Computed values

- Cu3Au-type Pt3Sn, -2.25% biaxial strain in the (110) plane: DFT-PBEsol (remark: without LO-TO splitting) highest zone-center phonon frequency 188 cm⁻¹
- tetragonal SrTiO3 (No. 99), +1.6% biaxial strain in the (001) plane, other dimensions held: DFT-PBEsol (remark: without LO-TO splitting) highest zone-center phonon frequency 529 cm⁻¹ [experiment: unstrained SrTiO3 (cubic perovskite, Pm-3m): highest zone-centre phonon 544 cm⁻¹ (single crystal, 300 K, infrared ellipsometry)]
- monoclinic Cu2InGaO4 (No. 12), at 5 GPa: DFT-PBEsol (remark: without LO-TO splitting) highest zone-center phonon frequency 707 cm⁻¹
- tetragonal PbSiGe2 (No. 115): PET-OMat-S (machine-learned potential) (remark: without LO-TO splitting) highest zone-center phonon frequency 331 cm⁻¹
- fluorite-type LuH2: DFT-PBEsol (remark: without LO-TO splitting) highest zone-center phonon frequency 1200 cm⁻¹ [experiment: highest zone-centre phonon 1200 cm⁻¹ (powder, Raman spectroscopy)]
- RuCo2NiSi8 (R3m): PET-OMat-S (machine-learned potential) (remark: without LO-TO splitting) highest zone-center phonon frequency 365 cm⁻¹
- LuPtBi (P42/mmc): SevenNet-0 (machine-learned potential) (remark: without LO-TO splitting) highest zone-center phonon frequency 134 cm⁻¹
- cubic Ba2TiSnO6 (No. 225), -1.2% biaxial strain in the (001) plane: PET-OMat-S (machine-learned potential) (remark: without LO-TO splitting) highest zone-center phonon frequency 730 cm⁻¹
- rock-salt TiN, +2% uniaxial strain along [001], other dimensions held: GFN1-xTB (tight binding) (remark: without LO-TO splitting) highest zone-center phonon frequency 281 cm⁻¹
- hexagonal ZnTe (No. 186): DFT-PBE (remark: without LO-TO splitting) highest zone-center phonon frequency 171 cm⁻¹ [experiment: ZnTe (zinc blende, F-43m): highest zone-centre phonon 177 cm⁻¹ (single crystal, 300 K, off-resonance Raman)]
- monoclinic YInB2N4 (No. 8), at 10 GPa: DFT-PBE (remark: without LO-TO splitting) highest zone-center phonon frequency 1351 cm⁻¹
- monoclinic Sb2S3 (No. 12): PBE+D3(BJ) (remark: without LO-TO splitting) highest zone-center phonon frequency 316 cm⁻¹
- rhombohedral Cd2AsCl (No. 160): SevenNet-l3i5+D3(BJ) (machine-learned potential) (remark: without LO-TO splitting) highest zone-center phonon frequency 217 cm⁻¹
- wurtzite GaN (P63mc): DFT-PBE (remark: without LO-TO splitting) highest zone-center phonon frequency 654 cm⁻¹ [experiment: highest zone-centre phonon 692 cm⁻¹ (300 K, inelastic x-ray scattering)]
- tetragonal BaCaTi2O6 (No. 121): DFT-PBEsol (remark: without LO-TO splitting) highest zone-center phonon frequency 784 cm⁻¹
- tetragonal Au2CdSnS4 (No. 121): PBEsol+D3 (remark: without LO-TO splitting) highest zone-center phonon frequency 331 cm⁻¹
- rhombohedral Ga2Al3As4Sb (No. 160): PET-OMat-S (machine-learned potential) (remark: without LO-TO splitting) highest zone-center phonon frequency 359 cm⁻¹
- rhombohedral B2NP (No. 160): MACE-MPA-0 (machine-learned potential) (remark: without LO-TO splitting) highest zone-center phonon frequency 767 cm⁻¹
- tetragonal Mg4GeSiO8 (No. 82): rigid-ion Morse (force field) (remark: without LO-TO splitting) highest zone-center phonon frequency 888 cm⁻¹
- orthorhombic Hg4SSe2Te (No. 38): DFT (LDA) (remark: without LO-TO splitting) highest zone-center phonon frequency 245 cm⁻¹
- trigonal Ga2AlP3 (No. 156): DFT-PBEsol (remark: without LO-TO splitting) highest zone-center phonon frequency 462 cm⁻¹
- NaCl-type TiB: PW91 (remark: without LO-TO splitting) highest zone-center phonon frequency 512 cm⁻¹
- orthorhombic In2AlAsSb2 (No. 44), -4.5% biaxial strain in the (001) plane: DFT (LDA) (remark: without LO-TO splitting) highest zone-center phonon frequency 347 cm⁻¹
- tetragonal Sr2MgWO6, -3% biaxial strain in the (001) plane, other dimensions held: DFT-PBE (remark: without LO-TO splitting) highest zone-center phonon frequency 861 cm⁻¹ [experiment: unstrained Sr2MgWO6 (I4/m): highest zone-centre phonon 857 cm⁻¹ (powder, Raman)]
- Al3PAs2 (P3m1): revPBE+D3(BJ) (remark: without LO-TO splitting) highest zone-center phonon frequency 449 cm⁻¹
- zinc-blende CdTe (No. 216), -1% biaxial strain in the (111) plane: bond-order (force field) (remark: without LO-TO splitting) highest zone-center phonon frequency 187 cm⁻¹ [experiment: unstrained CdTe (F-43m): highest zone-centre phonon 141 cm⁻¹ (Raman scattering)]
- CaCl2-type PtO2, -2.4% biaxial strain in the (001) plane: PET-OMat-S (machine-learned potential) (remark: without LO-TO splitting) highest zone-center phonon frequency 703 cm⁻¹ [experiment: unstrained PtO2 (α, P-3m1): highest zone-centre phonon 560 cm⁻¹ (Eg, highest of Raman-active modes only, Raman scattering)]
- LuScO3 (R3m): DFT-PBEsol (remark: without LO-TO splitting) highest zone-center phonon frequency 624 cm⁻¹
- CsCl-type RuSi (Pm-3m): DFT-r2SCAN (remark: without LO-TO splitting) highest zone-center phonon frequency 237 cm⁻¹
- calcite-type CdCO3, +1.5% biaxial strain in the (0001) plane: DFT-PBEsol (remark: without LO-TO splitting) highest zone-center phonon frequency 1380 cm⁻¹ [experiment: unstrained CdCO3 (R-3c): highest zone-centre phonon 1393 cm⁻¹ (powder, Raman at ambient conditions)]
- rock-salt NbC (Fm-3m): DFT-r2SCAN (remark: without LO-TO splitting) highest zone-center phonon frequency 511 cm⁻¹ [experiment: zone-centre TO phonon 17 THz (zone-centre optical mode, TO and LO not distinguished)]
- trigonal Ga2BAs3 (No. 156), +1% biaxial strain in the (0001) plane: DFT-r2SCAN (remark: without LO-TO splitting) highest zone-center phonon frequency 642 cm⁻¹